Compound  Symmetry  System  Method  Remark  Result  experiment
Sc3AlN4  Pm-3m  at 8 GPa  MACE-MPA-0 (machine-learned potential)  -  atomic volume 10.5 Å3/atom  -
GaNiLa$_2$  Amm2, no. 38  -  OFR2  -  D(E) averaged from about 0.2 eV below to about 0.2 eV above E$_F$ 1.018 states/eV per atom; Fermi velocity averaged over the Fermi surface 2.647 10⁵ m/s  -
NiAsS  Pmn2$_1$, no. 31  -  SevenNet-l3i5 (machine-learned potential)  -  enthalpy of formation -0.35 eV atom⁻¹  -
In$_2$AuSrGe  I4mm, no. 107  -  DFT (PBEsol)  without LO-TO splitting  ω$_{max}$(Γ) 208 1/cm  -
In$_2$Sr$_3$O$_5$Se  P4/mmm, no. 123  -  mTASK  -  calculated VBM–CBM gap 2.18 eV  -
Sc$_2$O$_2$S  P-3m1, no. 164  -  N12  -  Debye temperature from elastic constants 626.0 K  -
ZnCd$_2$O$_3$  Cc, no. 9  at p = 10 GPa  DFT (r2SCAN)  -  min. optical phonon freq. at Γ (imag. as negative) 58.87 1/cm  -
NiRhMo$_6$  Pm-3, no. 200  -  MACE-MPA-0 (machine-learned potential)  -  longitudinal sound velocity v$_l$ (polycrystalline) 6.211 km/s; transverse elastic wave velocity in the polycrystal 2.902 km/s; Debye temperature from elastic constants 394.5 K  -
hcp Ru  -  +3% uniaxial strain parallel to [0001]  DFT (LDA)  -  atomic volume 13.3 Å3/atom  unstrained Ru (P63/mmc): volume = 13.57 Å³/atom (diffraction)
Ga$_3$AlLa$_4$  Cm, no. 8  biaxially strained by -1% in the (001) plane  DFT (r2SCAN)  -  D(E) averaged from about 0.2 eV below to about 0.2 eV above E$_F$ 0.744 states/eV per atom; energy relative to the unstrained structure 1.505 meV atom⁻¹; average in-plane stress (σ$_{xx}$ + σ$_{yy}$)/2 (tensile > 0) -0.853 GPa  -
NaS$_2$F$_2$  C2/m, no. 12  -  DFT (r2SCAN)  -  calculated density 2.539 g cm⁻³; mean nearest-neighbour distance 2.028 Å; lattice constant a 6.658 Å; lattice parameter b 3.155 Å; lattice constant c 8.402 Å; β angle of the conventional unit cell 112.0 deg  -
TiSnGe2O8  No. 44  -  DFT (PBEsol)  -  calculated minimum vertical band gap 1.587 eV  -
Li$_2$KP  R-3m, no. 166  -  TASK  -  direction-averaged hole mass m$_h$ (harmonic mean) 0.592 m_e  -
La$_2$S$_2$Te  P-3m1, no. 164  -  r²SCAN+D3(BJ)+SOC  -  atomic volume 30.0 Å3/atom  -
PtLaSb  F-43m, no. 216  -  DFT (LDA)  -  electron effective mass 0.03 m_e  -
B$_4$N$_3$As  P3m1, no. 156  biaxially strained by -1.2% in the (0001) plane  BLYP  -  D(E) averaged from about 0.2 eV below to about 0.2 eV above E$_F$ 0.167 states/eV per atom; energy relative to the unstrained structure 3.583 meV atom⁻¹; average in-plane stress (σ$_{xx}$ + σ$_{yy}$)/2 (tensile > 0) -3.078 GPa  -
InZnPTe  R3m, no. 160  -  r²SCAN+SOC  -  atomic volume 27.1 Å3/atom  -
K1 Rb3 Se2  #115  -  TASK  doubtful  direction-averaged hole mass m$_h$ (harmonic mean) 3.338 m_e  -
AlNi$_2$Mg  P6$_3$/mmc, no. 194  -  MACE-MPA-0 (machine-learned potential)  without LO-TO splitting  ω$_{max}$(Γ) 330 1/cm  -
HgAg$_2$SiTe$_4$  I-42m, no. 121  -  vdW-DF-cx  -  enthalpy of formation 0.04 eV atom⁻¹  -
RbCl2  I4/mmm  -  DFT (r2SCAN)  -  atomic volume 35.3 Å3/atom  -
SnBe$_2$SiAs$_4$  I-4, no. 82  biaxially strained by -1.6% in the (110) plane  DFT (PBEsol)  -  energy relative to the unstrained structure 5.456 meV atom⁻¹; average in-plane stress (σ$_{xx}$ + σ$_{yy}$)/2 (tensile > 0) -2.738 GPa  -
InAl2BN4  P-42m  +3% biaxial strain in the (001) plane  HSE03  -  calculated minimum vertical band gap 2.731 eV  -
AlGa$_2$N$_3$  P3m1, no. 156  +3% uniaxial strain parallel to [0001]  DFT (PBEsol)  -  min. optical phonon freq. at Γ (imag. as negative) 120.8 1/cm; Tr(κ$_L$)/3 at 300 K 112.8 W/mK; lattice thermal conductivity perpendicular to the c axis at 300 K 127.9 W/mK; lattice thermal conductivity κ$_L$ along c at 300 K 82.60 W/mK; isotropic average of the lattice thermal conductivity tensor at 300 K in the absence of isotopic disorder 123.6 W/mK  -
ScGeSb  P4/nmm, no. 129  -  DFT (PBEsol)  -  min. optical phonon freq. at Γ (imag. as negative) 84.58 1/cm; phonon-limited basal-plane resistivity at 300 K 22.63 μΩ-cm; phonon-limited electrical resistivity ρ$_c$ at 300 K 73.81 μΩ-cm; electron-phonon coupling constant λ 0.730; 300 K electron mean free path 4.169 nm  -
Nb$_3$ZrC$_4$  Pm-3m, no. 221  -  DFT (PBEsol)  -  atomic volume 11.4 Å3/atom  -
TiSe2  Fd-3m  -  DFT (r2SCAN)  -  atomic volume 22.6 Å3/atom  TiSe2 (P-3m1): volume = 21.80 Å³/atom (diffraction)
Au$_2$RbCs$_3$P$_2$  Pm, no. 6  biaxially strained by -1.5% in the (001) plane  r²SCAN+SOC  -  atomic volume 33.9 Å3/atom  -
Zn$_3$CdSe$_2$Te$_2$  Pm, no. 6  -  SOGGA  -  enthalpy of formation -0.45 eV atom⁻¹  -
In$_6$SbPTe$_4$  C2/m, no. 12  -  hybrid DFT (HSE06)  -  enthalpy of formation -0.26 eV atom⁻¹  -
Pt$_2$ZrS$_3$Se$_3$  P3m1, no. 156  -  rVV10  without LO-TO splitting  ω$_{max}$(Γ) 307 1/cm  -
Ga$_2$O  P6$_3$mc, no. 186  -  hybrid DFT (HSE06)  -  atomic volume 17.6 Å3/atom  -